Simulation summary

- silver thiophosphate (Pmn21, orthorhombic): HSE06 calculated smallest direct band-gap energy E_g,dir 2.21 eV, density 4.56 g/cm3, formation energy with respect to competing phases -30 meV atom⁻¹ [observed: band gap = 2.43 eV (powder, diffuse reflectance)]
- RbCu2VS4 (Ama2): HSE06 calculated smallest direct band-gap energy E_g,dir 2.22 eV, calculated band gap in the presence of spin-orbit coupling 2.12 eV [observed: band gap = 1.45 eV (optical measurement)]
- wurtzite LiBr (P63mc): HSE06 calculated smallest direct band-gap energy E_g,dir 6.13 eV, calculated band gap in the presence of spin-orbit coupling 5.97 eV, density 2.86 g/cm3, formation energy with respect to competing phases -908 meV atom⁻¹ [observed: LiBr (NaCl structure, Fm-3m): band gap = 7.6 eV; LiBr (phase not stated): density = 3.464 g/cm³ (298 K, cubic); LiBr (rock salt, Fm-3m): band gap = 7.6 eV (mostly low-temperature values)]
- CaZn2(PO4)2 (P-1): HSE06 calculated smallest direct band-gap energy E_g,dir 5.94 eV
- lutetium oxide (Ia-3, cubic): HSE06 calculated smallest direct band-gap energy E_g,dir 5.36 eV, calculated band gap in the presence of spin-orbit coupling 5.32 eV [observed: band gap = 5.79 eV (optical spectra), band gap = 5.5 eV (optical edge)]
- SrB2S4 (P21/c, monoclinic): HSE06 calculated smallest direct band-gap energy E_g,dir 3.83 eV, density 2.96 g/cm3, formation energy with respect to competing phases -26 meV atom⁻¹
- Mg5CdS6 (P31m, trigonal): r2SCAN calculated smallest direct band-gap energy E_g,dir 3.61 eV
- La2HfO5 (Pnma, orthorhombic): HSE06 calculated smallest direct band-gap energy E_g,dir 5.62 eV